{"formula": "CdSn3O7", "sg": "P-1", "xc": "r2SCAN meta-GGA", "calculated energy gap [eV]": 1.36}
{"formula": "CoFeB", "sg": "P4/mbm, tetragonal", "case": "(221) surface plane", "xc": "r2SCAN meta-GGA", "γ_surf [J m-2]": 2.75}
{"formula": "AuCs2H2", "sg": "Cmce, orthorhombic", "case": "(510) surface plane", "xc": "r²SCAN+rVV10", "γ_surf [J m-2]": 0.18}
{"formula": "Ga6CoBa", "sg": "P4/mmm, tetragonal", "xc": "DFT (PBEsol)", "volume [Å³ per atom]": 18.6}
{"formula": "SnIrNb", "sg": "F-43m, cubic", "xc": "r2SCAN meta-GGA", "formation energy from the elements [eV per atom]": -0.65}
{"formula": "GaInN2", "sg": "P-4m2, tetragonal", "case": "(201) surface plane", "xc": "r2SCAN meta-GGA", "remark": "may be polar", "γ_surf [J m-2]": 1.78}
{"formula": "BeCu2SiTe3Se", "sg": "P1, triclinic", "case": "(011) surface plane", "xc": "r2SCAN meta-GGA", "γ_surf [J m-2]": 0.43}
{"formula": "Cs2PdS", "sg": "P63/mmc", "xc": "r2SCAN meta-GGA", "total magnetic moment per atom [Bohr magnetons per atom]": 0.00}
{"formula": "Ag6Ca3As4S12", "sg": "R3, rhombohedral", "xc": "r2SCAN meta-GGA", "volume [Å³ per atom]": 25.2}
{"formula": "Nb3Ta2Te4", "sg": "C2/m, monoclinic", "case": "(10-1) surface plane", "xc": "r2SCAN meta-GGA", "work function [eV]": 4.06}
{"formula": "Th5Si4", "sg": "P6/mmm, hexagonal", "xc": "r2SCAN meta-GGA", "shear modulus [GPa]": 60, "modulus of elasticity [GPa]": 148}
{"formula": "barium aluminum tantalate (Ba2AlTaO6)", "sg": "Fm-3m, cubic", "xc": "r2SCAN meta-GGA", "formation energy from the elements [eV per atom]": -3.30}
{"formula": "Y3PdAu", "sg": "Pmc21", "xc": "r2SCAN meta-GGA", "formation energy from the elements [eV per atom]": -0.74}
{"formula": "FeHo7I12", "sg": "R-3, rhombohedral", "lab value": "volume 35.89 Å³/atom (293 K, diffraction)", "xc": "r²SCAN+rVV10", "volume [Å³ per atom]": 35.6}
{"formula": "Bi8Rh5", "sg": "P-1, triclinic", "case": "(10-1) surface plane", "xc": "r²SCAN+rVV10", "work function [eV]": 4.29}
{"formula": "CaH2", "sg": "P42/mnm", "xc": "HSE06 hybrid DFT", "calculated energy gap [eV]": 4.08}
{"formula": "Ti2LaRb2O6F", "sg": "I4/mmm, tetragonal", "xc": "HSE06 hybrid DFT", "total magnetic moment per atom [Bohr magnetons per atom]": 0.00}
{"formula": "Zn2Y3SrSi2Sb2", "sg": "R-3m, rhombohedral", "case": "element: Sr", "xc": "r²SCAN, initial state alone", "site-averaged Sr 3d5/2 BE (initial-state approximation) [eV]": 133.15, "largest initial-state Sr 3d5/2 core-level shift between any two sites [eV]": 0.00}
{"formula": "Pd2MgCa2", "sg": "Immm, orthorhombic", "case": "(112) surface plane", "xc": "RPBE", "remark": "on (112), next to Ca, Mg and Pd", "RPBE energy of H2 fragments coadsorbed on neighboring sites [eV]": -0.17}
{"formula": "Be7MgSi8P16", "sg": "P-4, tetragonal", "xc": "LAK", "formation energy from the elements [eV per atom]": -0.44}
{"formula": "Ta2Zn2Sr4O11", "sg": "Cm, monoclinic", "xc": "r2SCAN meta-GGA", "B0 [GPa]": 115}
{"formula": "Ta4C3", "sg": "Pm-3m, cubic", "xc": "r2SCAN meta-GGA", "B0 [GPa]": 309}
{"formula": "FeZrSb", "sg": "F-43m, cubic", "case": "(111) surface plane", "xc": "r2SCAN meta-GGA", "γ_surf [J m-2]": 1.47}
{"formula": "RhEr2As2", "sg": "P6_3/mmc, hexagonal", "case": "(10-13) surface plane", "xc": "r²SCAN+rVV10", "work function [eV]": 3.97}
{"formula": "Ta4Sr5O15", "sg": "P-3m1, trigonal", "xc": "r2SCAN meta-GGA", "density [g/cm³]": 7.27, "energy relative to the most stable decomposition products [meV atom⁻¹]": 14, "cohesion energy [eV per atom]": 6.79}
{"formula": "Ca7BaN4Br4", "sg": "R3m, rhombohedral", "case": "(01-15) surface plane", "xc": "r2SCAN meta-GGA", "remark": "may be polar", "γ_surf [J m-2]": 0.52}
{"formula": "Mg30CuBSe32", "sg": "P-43m, cubic", "xc": "HSEsol", "formation energy from the elements [eV per atom]": -1.31}
{"formula": "Mg8Cd8Zn15SiTe32", "sg": "P-4", "xc": "HSEsol", "total magnetic moment per atom [Bohr magnetons per atom]": 0.00}
{"formula": "Re2NiO6", "sg": "P4_2/mnm, tetragonal", "case": "(100) surface plane, slab: large", "xc": "r2SCAN meta-GGA", "H adsorption energy (r2SCAN) [eV]": -0.55}
{"formula": "CdCa3Se3S", "sg": "Pm-3m, cubic", "xc": "r²SCAN+rVV10", "volume [Å³ per atom]": 24.3}
{"formula": "Nb2S", "sg": "Cmcm, orthorhombic", "case": "(011) surface plane", "xc": "r²SCAN+D4", "work function [eV]": 4.04}
{"formula": "In2KCsF6", "sg": "P2_1/m, monoclinic", "xc": "derived from HSE06, and from the study of self-trapping (r²SCAN+rVV10, with the carrier's self-interaction removed), with any spin-orbit correction", "calculated band gap (including any spin-orbit correction) minus the self-trapped hole level depth [eV]": 1.20}